Li3TaSe2Te2 in Cmm2; RPBE; calculated VBM–CBM gap 2.08 eV
PbSiC<sub>2</sub> in I-42d; HSE06@PBE; calculated VBM–CBM gap 2.20 eV
LaHfPt<sub>2</sub> in Amm2; DFT-PBE; calculated VBM–CBM gap 0.00 eV
FeCoNiAl in P4mm, +4.5% [100]/[001] shear strain; DFT-PBEsol; calculated VBM–CBM gap 0.00 eV
Y<sub>2</sub>TaNbO<sub>8</sub> in C2, uniaxial [001] strain of +1.5%; DFT-PBEsol; calculated VBM–CBM gap 3.64 eV
1T-SnSe<sub>2</sub>, under biaxial strain of -1.5% in the (0001) plane, other dimensions fixed; DFT (LDA); calculated VBM–CBM gap 0.20 eV; vs measured: unstrained SnSe2 (1T layered hexagonal (trigonal), P-3m1): band gap = 1.0 eV (optical absorption)
CdZnSi<sub>2</sub>O<sub>6</sub> in R3, under biaxial strain of +4.5% in the (0001) plane, other dimensions fixed; GLLB-SC; calculated VBM–CBM gap 4.65 eV
Re4SeTe7 in P3m1; DFT-r2SCAN; calculated VBM–CBM gap 0.00 eV
In2AlN3 in Cmc21; DFT-PBE; calculated VBM–CBM gap 0.52 eV
BiI3, sheet; DFT-HSE06; calculated VBM–CBM gap 3.30 eV
ordered Cd<sub>0.5</sub>Zn<sub>0.5</sub>O in P-4m2, uniaxial [100] strain of +1.5%; HSEsol; calculated VBM–CBM gap 1.31 eV
CdCu in P4mm; PW91; calculated VBM–CBM gap 0.00 eV
ordered Sn<sub>0.75</sub>Ge<sub>0.25</sub>O<sub>2</sub> in Pmmm, (001) in-plane biaxial strain of -1%; HSE06@PBE; calculated VBM–CBM gap 2.78 eV
Li<sub>2</sub>HN in R3m; DFT (LDA); calculated VBM–CBM gap 2.65 eV
HfPt<sub>3</sub>Si<sub>4</sub> in Pm; DFT-PBEsol; calculated VBM–CBM gap 0.00 eV
KLuSn2O6 in P4/mmm; HSE06@PBE; calculated VBM–CBM gap 3.10 eV
ordered Mg<sub>0.5</sub>Cd<sub>0.5</sub>Cl<sub>2</sub>, 2D sheet; DFT (LDA); calculated VBM–CBM gap 4.14 eV
chalcopyrite ZnSnSb<sub>2</sub>; DFT-r2SCAN; calculated VBM–CBM gap 0.23 eV; vs measured: band gap = 0.4 eV (chalcopyrite)
TiSi<sub>2</sub>O<sub>6</sub> in C2, (001) in-plane biaxial strain of -0.75%; HSEsol; calculated VBM–CBM gap 5.94 eV
thortveitite-type Cd<sub>2</sub>As<sub>2</sub>O<sub>7</sub>; DFT-PBE; calculated VBM–CBM gap 1.56 eV
Cd6S3SeTe2 in Pmm2; GLLB-SC; calculated VBM–CBM gap 1.38 eV
GeS2 in P42/nmc; DFT-HSE06; calculated VBM–CBM gap 2.24 eV; vs measured: GeS2 (phase not stated): band gap = 3.4 eV
CuGaSTe in I2<sub>1</sub>2<sub>1</sub>2<sub>1</sub>; DFT-PBE; calculated VBM–CBM gap 0.20 eV
ScZnAlO<sub>4</sub> in R3m, under biaxial strain of +2% in the (0001) plane, other dimensions fixed; DFT-HSE06; calculated VBM–CBM gap 4.94 eV
W<sub>2</sub>MoN<sub>3</sub> in Amm2, (010) in-plane biaxial strain of -3%; DFT-PBE; calculated VBM–CBM gap 0.00 eV
marcasite-type FeSe<sub>2</sub> in Pnnm; B3LYP; calculated VBM–CBM gap 1.93 eV; vs measured: band gap = 0.9 eV
AlH<sub>3</sub> in R-3c, at 1.5 GPa; HSE06@PBE; calculated VBM–CBM gap 3.60 eV; vs measured: AlH3 (R-3c) at ambient pressure: optical gap = 3.72 eV (powder, UV-vis diffuse reflectance absorption edge)
HfSiO4 in F-43m, -2.4% uniaxial strain along [111]; HSE06@PBE; calculated VBM–CBM gap 6.38 eV; vs measured: unstrained HfSiO4 (amorphous): band gap = 6.0 eV
Ti<sub>2</sub>MoN<sub>3</sub> in P-3m1, at 10 GPa; DFT-PBE; calculated VBM–CBM gap 0.00 eV
SnGe3O4 in Pm; DFT-PBE; calculated VBM–CBM gap 0.95 eV
Mg<sub>2</sub>PBr in R3m; PBEsol+D3(BJ); calculated VBM–CBM gap 0.37 eV
YScInN<sub>3</sub> in Imm2, under biaxial strain of -2.4% in the (001) plane, other dimensions fixed; DFT-PBEsol; calculated VBM–CBM gap 1.01 eV